Within HSE06, RbK2I3 (#71) is found to have an atomic volume of 47.6 Å³/atom.

Within HSE06, a (10$\bar{1}$0) slab of LaZrPd$_2$Sb$_2$ (lanthanum zirconium palladium antimonide) (P$\bar{3}$m1) (d$_{slab}$ = 7.9 Å) (remark: doubtful: it includes the strain energy of another functional's geometry) is found to have a surface energy of 1.17 J/m².

Within PBEsol, a (110) slab of Pt-Zn-Ga compound Pt$_5$Zn$_4$Ga (P4/mmm) (d$_{slab}$ = 8.0 Å) (remark: doubtful) is found to have a DOS near E$_F$ (about ±0.2 eV) of 0.403 states/eV per atom.

Within MACE-MPA-0 (machine-learned potential), a (110) slab of Zr-Mn-Rh compound Zr$_2$MnRh (P4/mmm) (d$_{slab}$ = 9.0 Å) is found to have a surface energy of 1.69 J/m².

Experiment gives Tl6SI4 (P4/mnc) a band gap of 2.04 eV (direct). Tl$_6$SI$_4$ (P4/mnc) was studied in HSE06, where its calculated max. energy gap near E$_F$ equals 2.346 eV and its calculated energy gap between occupied and unoccupied states equals 2.346 eV.

A neutral Ca-on-Pt antisite (4-fold site) in Ca2Pt3CuGa4 (P-4m2) (30-atom cell, from the pure elements) was studied in HSE06 (remark: doubtful: it includes the strain energy of another functional's geometry), where its defect formation energy equals 2.98 eV.

Within mBEEF, Mn substituting for Mg (next to 10 Al and 2 Mg) in Mg3Al13 (Amm2) (1 in 6) is found to have a DOS near E$_F$ (about ±0.4 eV) of 0.356 states/eV per atom, a spin polarization near the Fermi level of -1.74 %, a total magnetic moment per cell of 3.557 μB and a maximum local spin moment of 3.640 μB.

Experimentally, bulk Cu0.8Ni0.2 (alloy) has a band gap of 0 eV (metallic, no gap). A (110) slab of Ni-Cu compound NiCu$_4$ (I4/m) (d$_{slab}$ = 11.9 Å) was studied in HSE06, where its calculated band gap E$_g$ equals 0.00 eV.

A (11$\bar{2}$0) slab of V$_4$C$_2$PS (P$\bar{6}$m2) (d$_{slab}$ = 4.6 Å) was studied in PBEsol, where its electron work function equals 4.43 eV.

Within HSE06, a neutral vacancy on the strontium sublattice (VSr) in ordered Ba$_{0.5}$Sr$_{0.5}$Au$_2$ (P6/mmm) (calculated in a cell of 24 atoms) is found to have a DOS near E$_F$ (about ±0.4 eV) of 0.235 states/eV per atom.

NaTaOCl4 (C2/m) was studied in optB88-vdW, where its wavenumber of the lowest-lying optical phonon at the Brillouin zone centre (negative if imaginary) equals 15.62 cm-1.

Within r2SCAN, Rb$_2$K$_2$BeAs$_2$ (rubidium potassium beryllium arsenide) (R$\bar{3}$m) (remark: doubtful) is found to have a hole effective mass (harmonic mean over directions) of 1.857 m_e.

BaAuO$_2$ (barium gold oxide) (C2/m) was studied in TM, where its calculated band gap E$_g$ equals 0.00 eV.

Within r2SCAN, a (100) slab of BaNi$_2$SnSb (barium nickel tin antimonide) (P4/nmm) (d$_{slab}$ = 6.8 Å) is found to have a surface energy of 0.81 J/m².

A 2D slab of CdAt$_2$ (R$\bar{3}$m) (3L) was studied in MGGAC, where its hole effective mass (harmonic mean over directions) equals 0.653 m_e.

Al_Ga (next to 1 Ga, 1 S and 2 Te) in a sheet of Ga3TeSeS (with 16.7% aluminum) was studied in HSE06, where its a equals 3.832 Å, its cell length b equals 19.78 Å, its thickness between the outermost atoms equals 5.001 Å, its average bond length at the dopant site (4 nearest neighbors) equals 2.497 Å and its change in the in-plane area per atom equals -0.112 %.

A neutral vacancy on the tin sublattice (VSn) (next to 6 Te) in Sn$_3$Ge$_3$STe$_5$ (P1) (24-atom supercell, elemental reference states) was studied in HSE06 (remark: doubtful: it includes the strain energy of another functional's geometry), where its defect formation energy equals 0.36 eV.

Within AM05, NiV$_2$S$_4$ (nickel vanadium sulfide) (C2/m) is found to have a DOS near E$_F$ (about ±0.2 eV) of 0.724 states/eV per atom.

Within LDA, an aluminum dopant on a magnesium site (AlMg) (next to 3 In, 3 Ir, 4 Mg and 1 Ni) in Mg-Ir-Ni-In compound Mg$_4$IrNiIn$_2$ (P$\bar{6}$m2) (x_Al = 6.25%) is found to have a DOS near E$_F$ (about ±0.4 eV) of 0.449 states/eV per atom.

A phosphorus dopant on a nitrogen site (PN) (site 1 of 3) in Al$_5$BN$_3$As$_3$ (P3m1) (1-in-12 replacement) was studied in mBEEF (remark: doubtful: it includes the strain energy of another functional's geometry), where its substitution energy equals 1.08 eV.

A (0001) slab of Zr-Zn compound ZrZn$_3$ (P6$_3$/mmc) (d$_{slab}$ = 4.3 Å) was studied in WC (remark: doubtful: it includes the strain energy of another functional's geometry), where its surface energy equals 1.50 J/m².

An iron dopant on a copper site (FeCu) in Zr-Cu-Ga compound ZrCuGa (Pnma) (1-in-8 replacement) was studied in r2SCAN, where its substitution energy equals 0.72 eV.

Within PBEsol, a selenium dopant on a phosphorus site (SeP) in GdNiP (gadolinium nickel phosphide) (P6$_3$/mmc) (1-in-12 replacement) is found to have a DOS near E$_F$ (about ±0.4 eV) of 0.487 states/eV per atom, a spin polarization near the Fermi level of 6.76 %, a total magnetic moment per cell of 86.07 μB and a maximum local spin moment of 7.022 μB.

Within PBEsol, a (100) film of TaGeSb (about 7 Å thick (on the ordered crystal's own axes), with Zr for the outermost Ta) is found to have a DOS near E$_F$ (about ±0.2 eV) of 0.511 states/eV per atom.

In the lab, undoped Cs2TeBr6 (Fm-3m) shows an optical gap of 2.68 eV (powder, UV-visible absorption). Within PBEsol, a sulfur dopant on a bromine site (SBr) in vacancy-ordered double perovskite Cs$_2$TeBr$_6$ (1-in-24 replacement) is found to have a calculated max. energy gap near E$_F$ of 1.683 eV and a calculated energy gap between occupied and unoccupied states of 0.000 eV.

A (100) slab of AgCuIn$_2$Te$_4$ (silver copper indium telluride) (I$\bar{4}$2m) (d$_{slab}$ = 15.8 Å) was studied in N12-SX, where its ionisation energy equals 5.44 eV.

The (100) surface of TaNbWSi6 (Fmm2) (9.2 Å film) was studied in r²SCAN+D3(BJ)-ATM+SOC, where its DOS near E$_F$ (about ±0.2 eV) equals 0.349 states/eV per atom.

A neutral gallium antisite on the titanium site (GaTi) in Ti-Ni-Ga compound Ti$_2$Ni$_2$Ga (P4/mbm) (30-atom supercell, elemental reference states) was studied in AM05 (remark: doubtful: it includes the strain energy of another functional's geometry), where its defect formation energy equals 0.66 eV.

A (110) slab of ordered Sn$_{0.5}$Ge$_{0.25}$Si$_{0.25}$ (I$\bar{4}$2d) (d$_{slab}$ = 6.4 Å, hydrogen termination) was studied in PBEsol, where its CBM depth below vacuum equals 3.51 eV.

Within HSE06, a mercury dopant on a gallium site (HgGa) (site 2 of 2) in Mg-Zr-Ga compound MgZrGa$_6$ (P4/mmm) (1-in-24 replacement) is found to have a DOS near E$_F$ (about ±0.4 eV) of 0.316 states/eV per atom.

CsIBr$_2$ (R$\bar{3}$m) was studied in MACE-MPA-0 (machine-learned potential), where its ΔH$_f$ equals -1.18 eV/atom.

Within SevenNet-l3i5 (machine-learned potential), Fe$_2$GeO$_5$ (Cmcm) is found to have a bulk elastic modulus of 160 GPa.